Formula	Symmetry	System	expt.	Method	Remark	Result
C2Si9Sn	No. 143	+1% biaxial strain in the (0001) plane	-	GFN1-xTB (tight binding)	-	calculated smallest direct gap 0.864 eV
InTe	-	atomically thin sheet	-	LAK	-	calculated smallest direct gap 1.681 eV
InSe	-	sheet, +4% uniaxial strain along a shortest lattice vector	-	DFT-PBEsol	-	conduction-band effective mass 0.33 m_e
Mn2SSe	No. 166	-	-	DFT-PBEsol	-	magnetic moment 0.00 μ_B/atom
CdPbSe2	No. 166	+3% biaxial strain in the (0001) plane	-	DFT (r2SCAN)	-	conduction-band effective mass 0.20 m_e
SnSiO4	Cmmm	+1.8% shear strain between [100] and [001]	-	DFT-PBE	-	average nearest-neighbor distance 1.852 angstrom; shortest Si–neighbor distance in the first coordination shell 1.775 angstrom; distance from Si to its farthest first-shell neighbor 1.881 angstrom
AlB3N2P2	No. 160	at 3 GPa	-	DFT-PBE	-	m_h* (harmonic average over directions) 0.409 m_e
AgGaO2	I-42d	-	-	MACE-MPA-0 (machine-learned potential)	-	G_Hill 13.17 GPa; modulus of elasticity (Hill average) 37.67 GPa; elastic stiffness constant C11 110.9 GPa; elastic stiffness constant C12 102.5 GPa; elastic stiffness constant C13 77.54 GPa; elastic stiffness constant C33 95.59 GPa
GeO4Ti	No. 216	at 3 GPa	-	BLYP	-	lowest zone-center optical phonon frequency (negative if imaginary) -124.7 cm⁻¹
AsGa4P2Sb	No. 6	-	-	DFT (r2SCAN)	-	conduction-band effective mass 0.08 m_e
monoclinic HfO2	No. 14	-	shear modulus 109.2 GPa (powder, sonic resonance at room temperature), Young's modulus 240 GPa (monoclinic, 298 K), Debye temperature 484 K (polycrystal, from elastic constants, from sonic-resonance elastic moduli); HfO2 (phase not stated): Poisson's ratio 0.25 (bulk value)	PET-OMat-S (machine-learned potential)	-	G_Hill 98.29 GPa; modulus of elasticity (Hill average) 254.8 GPa; ν_H 0.296; polycrystalline longitudinal sound velocity 5.833 km s⁻¹; shear sound speed (polycrystalline) 3.138 km s⁻¹; θ_D^el 459.8 K
Bi2FeNiO6	No. 146	-	-	DFT-PBEsol	-	E_f -1.18 eV/atom
PbSnSTe	R3m	-1.2% biaxial strain in the (11-20) plane	-	revPBE	-	calculated bandgap 0.39 eV
NTi	-	+1% uniaxial strain along [001]	-	MEAM (force field)	-	E_strained − E_unstrained 1.754 meV/atom; uniaxial stress (tension positive) 5.819 GPa
Al3InN4	No. 8	-0.5% uniaxial strain along [001]	-	DFT-PBEsol	doubtful	m_h* (harmonic average over directions) 0.834 m_e
GaIn2P3	No. 156	-	-	DFT-PBEsol	-	unit-cell parameter a 4.053 angstrom; c-axis length 9.962 angstrom; volumetric mass density 4.598 g/cm³; average nearest-neighbor distance 2.447 angstrom; shortest P–neighbor distance in the first coordination shell 2.352 angstrom; distance from P to its farthest first-shell neighbor 2.547 angstrom
Ag2O2Pb	No. 15	-3% uniaxial strain along [100]	-	PET-MAD-S 1.6 (machine-learned potential)	-	E_strained − E_unstrained 1.896 meV/atom; uniaxial stress (tension positive) -1.096 GPa
MgO6Sr2W	No. 87	-3% biaxial strain in the (001) plane	-	DFT-PBE	-	volume 12.3 A^3/atom
AlCo2Ta	No. 123	-	-	EAM (force field)	doubtful: it relaxed to a cell whose proportions differ from the given one's by over 8%	lowest zone-center optical phonon frequency (negative if imaginary) -74.34 cm⁻¹
zinc-blende HgSe	No. 216	-	volume 28.15 Å³/atom (diffraction)	Stillinger-Weber (force field)	-	volume 28.1 A^3/atom
BiO6Pb2V	No. 123	at 4 GPa	BiO6Pb2V (Pc) at ambient pressure: volume 16.36 Å³/atom (diffraction)	PET-OMat-S (machine-learned potential)	not the ground state	volume 14.3 A^3/atom
GeSi2	No. 119	+1% biaxial strain in the (001) plane, other dimensions held	-	Tersoff (force field)	without LO-TO splitting	ω_max(Γ) 500 cm⁻¹
Ge2SSe	-	atomically thin sheet, +4% biaxial strain in its plane	-	WC	-	E_strained − E_unstrained 23.48 meV/atom; average in-plane stress (tensile positive) 2.032 N/m
CdPt7	Fm-3m	-	-	WC	doubtful	density of electronic states g(E) within roughly 0.2 eV on either side of the Fermi level 1.106 states/eV per atom
In4S3Te3	No. 12	+2% biaxial strain in the (100) plane	-	r2SCAN+rVV10	-	E_strained − E_unstrained 6.477 meV/atom; mean in-plane normal stress in the tension-positive convention 1.854 GPa
Ru2TaW	No. 47	at 20 GPa	-	DFT (LDA)	-	volume 14.0 A^3/atom
HgSeTe2Zn2	No. 156	-	-	SevenNet-0 (machine-learned potential)	-	G_Hill 13.11 GPa; modulus of elasticity (Hill average) 35.57 GPa; elastic stiffness constant C11 58.50 GPa; elastic stiffness constant C12 30.60 GPa; elastic stiffness constant C13 30.46 GPa; elastic stiffness constant C33 73.56 GPa
AsBiCoRh	No. 156	-	-	PET-OMat-S (machine-learned potential)	-	G_Hill 31.38 GPa; modulus of elasticity (Hill average) 86.71 GPa; elastic stiffness constant C11 150.6 GPa; elastic stiffness constant C12 104.6 GPa; elastic stiffness constant C13 106.5 GPa; elastic stiffness constant C33 162.2 GPa
CsCl-type AuLi	-	-	-	DFT (r2SCAN)	-	density of electronic states g(E) within roughly 0.2 eV on either side of the Fermi level 0.216 states/eV per atom
Td-IrTaTe4	-	-2% biaxial strain in the (001) plane	IrTaTe4 (layered orthorhombic Pmn2_1, Pmn21): a = 3.77 Å (on the paper's own axes)	r2SCAN+D3(BJ)	-	unit-cell parameter a 3.707 angstrom; b-axis length 12.30 angstrom; c-axis length 13.69 angstrom; volumetric mass density 9.403 g/cm³; average nearest-neighbor distance 2.687 angstrom; shortest Te–neighbor distance in the first coordination shell 2.641 angstrom
MoN2Ta	No. 156	+1% uniaxial strain along [0001]	-	DFT (r2SCAN)	-	density of electronic states g(E) within roughly 0.2 eV on either side of the Fermi level 0.310 states/eV per atom
orthorhombic perovskite BaO3Ti	-	+1.5% uniaxial strain along [100]	-	DFT-PBE	doubtful	m_h* (harmonic average over directions) 1.292 m_e